DFT results

Formula & Symmetry & Theory & Cell volume per atom [Å³/atom] & experiment \\
\hline
Li3Zn3PS3 & Cmc21 & HSE06 & 18 & - \\
HgThSbP & P3m1 & HSE06 & 30 & - \\
SnPbSr & P-3m1 & r2SCAN+rVV10 & 33 & - \\
TlInB2O6 & R-3 & r²SCAN & 11 & - \\
TlLiO & R-3m & rev-vdW-DF2 & 16 & - \\
CaCuIn2 & I4/mcm & r2SCAN+rVV10 & 23 & CaCuIn2 (Cmcm): volume 22.09 Å³/atom (diffraction) \\
VBi2KO6 & R3 & r²SCAN & 15 & - \\
Li3H2F & P-3m1 & r²SCAN & 8 & - \\
Ta2N3 & P-4m2 & PBEsol & 10 & - \\
PaSi & Cmcm & r²SCAN & 21 & - \\
VO2F & P21 & r²SCAN & 13 & - \\
beta-tin-type InSb & - & r²SCAN & 28 & InSb (F-43m): volume 33.85 Å³/atom (diffraction) \\
TaNa3O4 & C2/c & r2SCAN+rVV10 & 12 & - \\
GeSbTe2I & P-3m1 & r2SCAN+D4 & 33 & - \\
PdMgLi & Pnma & PBE & 16 & - \\
Cs4NaBiSe & R3m & HSE06 & 56 & - \\
GeHSeF & P21 & r²SCAN & 19 & - \\
TiW2NiB3 & Cmcm & r2SCAN+rVV10 & 10 & - \\
InBeN & P4/nmm & r2SCAN+rVV10 & 13 & - \\
SnRh4B2 & I4/mcm & r²SCAN & 14 & - \\
WSeBr4 & Cc & r²SCAN & 34 & - \\
Nd3ThN4 & Pm-3m & r2SCAN+rVV10 & 17 & - \\
Cs2Te2S & Cc & r2SCAN+rVV10 & 40 & - \\
Rh4Ge3Te5 & R3 & r²SCAN & 21 & - \\
Bi2Ni & Fm-3m & r2SCAN+rVV10 & 24 & - \\
VLi2O2N & C2/m & r2SCAN+rVV10 & 11 & - \\
Li7B2 & Cmmm & r²SCAN & 16 & - \\
Hg6In4Ga & P4/mmm & r²SCAN & 25 & - \\
Hg2P2Se6 & C2/m & vdW-DF3-opt2 & 25 & Hg2P2Se6 (C2/c): volume 25.06 Å³/atom (diffraction) \\
CaAgTeF & P4/nmm & r2SCAN+rVV10 & 20 & - \\
Nb3V2Ga3H & P63/mcm & r²SCAN & 14 & - \\
langasite-type ZrGa5La3O14 & - & r²SCAN & 13 & - \\